r2SCAN+U predicts that orthorhombic Cu3Ba4O7 in No. 65 has a shear modulus of 38 GPa and a Young's modulus of 100 GPa.
DFT (r2SCAN) predicts that triclinic HgTl2S2 in No. 2 has a shear modulus of 6 GPa and a Young's modulus of 15 GPa.
r2SCAN+rVV10 gives tetragonal As4S4 in No. 121 a shear modulus of 6 GPa and a Young's modulus of 15 GPa.
r2SCAN+rVV10 gives monoclinic SnPbGeTe3 in No. 8 a shear modulus of 17 GPa and a Young's modulus of 44 GPa.
r2SCAN+rVV10 predicts that Ag4CuI5 in I-4 has a shear modulus of 5 GPa and a Young's modulus of 15 GPa.
DFT (r2SCAN) predicts that hexagonal CuDySi in No. 194 has a shear modulus of 63 GPa and a Young's modulus of 157 GPa.
Experimentally, HgSe (F-43m) has a shear modulus of 14.8 GPa (isotropic average of measured elastic constants). DFT (r2SCAN) predicts that rock-salt HgSe in No. 225 has a shear modulus of 17 GPa and a Young's modulus of 48 GPa.
DFT (r2SCAN) gives hexagonal BeHfGe in No. 194 a shear modulus of 112 GPa and a Young's modulus of 268 GPa.
r2SCAN+rVV10 predicts that rhombohedral SnTiCl6 in No. 146 has a shear modulus of 13 GPa and a Young's modulus of 32 GPa.
DFT (r2SCAN) predicts that trigonal In4CaSrAs4 in No. 164 has a shear modulus of 33 GPa and a Young's modulus of 83 GPa.
r2SCAN+D4 predicts that beta-As2Te3 has a shear modulus of 21 GPa and a Young's modulus of 52 GPa.
DFT (r2SCAN) gives rhombohedral TaTi2MgLiC2O3 in No. 160 a shear modulus of 90 GPa and a Young's modulus of 230 GPa.
r2SCAN+U predicts that rhombohedral Cr12Ni8Tl3RbCs4O48 in No. 146 has a shear modulus of 36 GPa and a Young's modulus of 89 GPa.
DFT (r2SCAN) gives trigonal Zn7Tc6Ca2 in No. 157 a shear modulus of 25 GPa and a Young's modulus of 70 GPa.
r2SCAN+rVV10 predicts that tetragonal Sn2InCl5 in No. 140 has a shear modulus of 11 GPa and a Young's modulus of 27 GPa.
DFT (r2SCAN) predicts that MnSc2S4 in Fd-3m has a shear modulus of 30 GPa and a Young's modulus of 79 GPa.
DFT (r2SCAN) predicts that tetragonal Ni5Te4 in No. 87 has a shear modulus of 24 GPa and a Young's modulus of 66 GPa.
r2SCAN+U predicts that tetragonal CuAc2O4 in No. 139 has a shear modulus of 72 GPa and a Young's modulus of 186 GPa.
r2SCAN+D4 gives rhombohedral Lu2GeI2 in No. 166 a shear modulus of 16 GPa and a Young's modulus of 40 GPa.
r2SCAN+rVV10 predicts that trigonal BiTeBr in No. 156 has a shear modulus of 13 GPa and a Young's modulus of 32 GPa.
r2SCAN+rVV10 predicts that monoclinic GeSiB5 in No. 8 has a shear modulus of 142 GPa and a Young's modulus of 331 GPa.
r2SCAN+rVV10 gives rhombohedral Y2Ca3Te3Se2 in No. 160 a shear modulus of 32 GPa and a Young's modulus of 80 GPa.
r2SCAN+rVV10 predicts that TlCa2SbO6 in P21/c has a shear modulus of 59 GPa and a Young's modulus of 157 GPa.
DFT (r2SCAN) gives tetragonal Sn2CuCoHf2 in No. 115 a shear modulus of 80 GPa and a Young's modulus of 200 GPa.
r2SCAN+U predicts that hexagonal WBO3 in No. 182 has a shear modulus of 82 GPa and a Young's modulus of 216 GPa.
DFT (r2SCAN) gives tetragonal TiHgCu2Se4 in No. 111 a shear modulus of 19 GPa and a Young's modulus of 47 GPa.
DFT (r2SCAN) gives MgZnSiO4 in Imma a shear modulus of 106 GPa and a Young's modulus of 270 GPa.
r2SCAN+rVV10 gives cubic InVRu2 in No. 225 a shear modulus of 105 GPa and a Young's modulus of 275 GPa.
r2SCAN+rVV10 predicts that tetragonal BeSiN2 in No. 115 has a shear modulus of 194 GPa and a Young's modulus of 463 GPa.
r2SCAN+rVV10 gives monoclinic Sb2AsSe in No. 8 a shear modulus of 15 GPa and a Young's modulus of 40 GPa.
r2SCAN+U predicts that monoclinic WMg3O5 in No. 12 has a shear modulus of 77 GPa and a Young's modulus of 192 GPa.
DFT (r2SCAN) gives orthorhombic InZn2AgS4 in No. 31 a shear modulus of 24 GPa and a Young's modulus of 63 GPa.